DFT results

| crystal | space group | system | method | remark | result | measured |
|---|---|---|---|---|---|---|
| Ag5In3 intermetallic | P-3m1 | - | DFT (PBE) | - | calculated band gap 0.00 eV | - |
| yttrium oxide (Y2O3) | R-3c | F substituting for O (F(O)), 1 in 18 | DFT (LDA) | - | lattice constant a 5.751 Å; lattice constant c 14.65 Å; mean distance from the doped site to its 4 nearest neighbours 2.377 Å; change in volume per atom 0.392 % | - |
| orthorhombic SnSe | Pnma | ultrathin sheet, 1 layer | hybrid DFT (HSE06) | doubtful: the step to a band edge, which was taken from another method's bands, may not hold here | calculated band gap 1.39 eV | SnSe (alpha phase monolayer, staggered black-phosphorus type, Pnma): band gap 2.12 eV (monolayer, film, 4.2 K, scanning tunneling spectroscopy) |
| ZrGa3 intermetallic | I4/mmm | (100) slab, 9.7 Å film | vdW-DF-cx | doubtful: it includes the strain energy of another functional's geometry | surface energy 1.80 J/m2 | - |
| scandium aluminum oxide (ScAlO3) | R3c | (11-20) slab, 7.7 Å film | DFT (PBE) | - | calculated smallest direct gap 3.736 eV | - |
| strontium silver arsenide (SrAgAs) | P63/mmc | (11-20) slab, 6.7 Å film | DFT (r2SCAN) | doubtful: it includes the strain energy of another functional's geometry | surface energy 0.96 J/m2 | - |
| defect chalcopyrite CdAl2Te4 | - | Sb substituting for Cd (Sb(Cd)), 1 in 5 | DFT (LDA) | - | net spin moment of the cell 0.976 μB; largest spin moment on one atom 0.173 μB | - |
| TaMo2N3 | R32 | - | DFT (PBEsol) | - | density of states within about 0.4 eV of the Fermi level 0.483 states/eV per atom; shear modulus (Hill average) 204.7 GPa; Young's modulus (Hill average) 518.7 GPa; highest zone-centre vibration of the computed cell 559.4 cm⁻¹; energy of mixing from MoN and TaN in the P-6m2 structure -0.515 meV/atom; Poisson's ratio (Hill average) 0.267 | - |